In the lab, In0.25Ga0.75N (alloy, P63mc) shows a band gap of 2.55 eV (film, 105 nm, 295 K, optical transmission). WC predicts that ordered In<sub>0.25</sub>Ga<sub>0.75</sub>N (space group Amm2) ((001) biaxial strain, ε<sub>∥</sub> = +2%, ε<sub>⊥</sub> = 0) has a theoretical energy gap of 0.62 eV.
Experimentally, unstrained WSe2 (P63/mmc) has a volume of 20.26 Å³/atom (diffraction). GFN1-xTB (tight binding) predicts that 2H-WSe2 (space group P63/mmc) (-1% uniaxial strain along [11-20]) has a mean atomic volume of 18.7 Å3/atom.
rev-vdW-DF2 predicts that Co<sub>5</sub>As (space group Cmmm) (remark: doubtful: it includes the strain energy of another functional's geometry) has a formation energy from the elements of 0.00 eV per atom.
PET-MAD-S 1.6 (machine-learned potential) predicts that ordered GaSi<sub>0.25</sub>Ge<sub>0.75</sub>P (space group Cm) has a min. optical phonon freq. at Γ (imag. as negative) of 65.92 cm-1.
PET-MAD-S 1.6 (machine-learned potential) gives ordered CaAuAgSi<sub>0.5</sub>Ge<sub>1.5</sub> (space group C2) a formation energy from the elements of -0.40 eV per atom.
DFT (LDA) predicts that RhBa<sub>4</sub>AsBrCl (space group P2/m) (+1% [010] uniaxial strain) has a theoretical smallest direct gap of 1.000 eV.
hybrid DFT (HSE06) gives AuAg<sub>2</sub> (space group I4/mmm) (ε<sub>biax</sub> = +3% in the (001) plane) (remark: without LO-TO splitting) a maximum zone-center phonon frequency (no LO-TO splitting) of 141 cm-1.
DFT-PBEsol gives Pb<sub>6</sub>SSe<sub>3</sub>Te<sub>2</sub> (space group C2/m) a Debye temperature (elastic) of 199.3 K.
r2SCAN+rVV10 predicts that Al<sub>2</sub>In<sub>4</sub>N<sub>3</sub>P<sub>3</sub> (space group C222) has a formation energy from the elements of -0.34 eV per atom.
DFT (LDA) predicts that CoRuSc<sub>2</sub> (space group P4/mmm) has a density of states within about 0.2 eV of the Fermi energy of 0.486 states/eV per atom and a Fermi-surface average of v<sub>F</sub> of 4.964 10⁵ m/s.
DFT (r2SCAN) predicts that AuNb (space group Cmme) has a lattice parameter a of 3.681 Å, a length of lattice vector b of 4.316 Å, a c of 8.890 Å, a volumetric mass density of 13.63 g/cc and a ⟨d<sub>NN</sub>⟩ of 2.836 Å.
DFT (r2SCAN) gives Mg2CdZnO4 (space group R-3m) (+1% uniaxial strain along [0001]) a mean atomic volume of 10.4 Å3/atom.